With PBE+D3(BJ), we obtain for trigonal Sb2Te2ClI (P3m1) a bulk modulus B_0 of 24 GPa.
With PBEsol+SOC, we obtain for an atomically thin sheet of Zn2NBr (-1% in-plane biaxial strain) a computed E_g of 0.56 eV.
With GGA-PBEsol, we obtain for trigonal AlGa3P3Sb (P3m1) (-1.5% (10-10) biaxial strain) a cell volume per atom of 21.8 Å3/atom.
With LDA, we obtain for monoclinic AlScYN3 (Cm) (+3% strain along the [010] axis, no transverse cell relaxation) (remark: doubtful) an electron band mass of 0.31 mₑ.
Calculations on marcasite-type RuSb2 (Pnnm) (+2.4% (001) biaxial strain) with SCAN yield a cell volume per atom of 21.9 Å3/atom. As measured, unstrained RuSb2 (Pnnm) has a volume of 21.05 Å³/atom (diffraction).
Calculations on wurtzite ZnSe with r²SCAN yield a hole eff. mass (directional harmonic avg.) of 0.331 mₑ and a melting temperature T_m of 1615 K. Measurements on it find a melting point of 1793 K (wurtzite). Measurements on ZnSe (phase not stated) find a hole mass of 0.6 m_e (300 K, zincblende and wurtzite not distinguished).
Calculations on monoclinic ordered W0.25Mo0.75Te2 (Pm) with rev-vdW-DF2 yield a cell volume per atom of 26.9 Å3/atom.
Calculations on Ta5Al2C3 (R-3m) (on the lattice of Hf5Al2C3) with GGA-PBEsol yield an electronic DOS in a window of about ±0.2 eV centered on the Fermi energy of 0.399 states/eV per atom.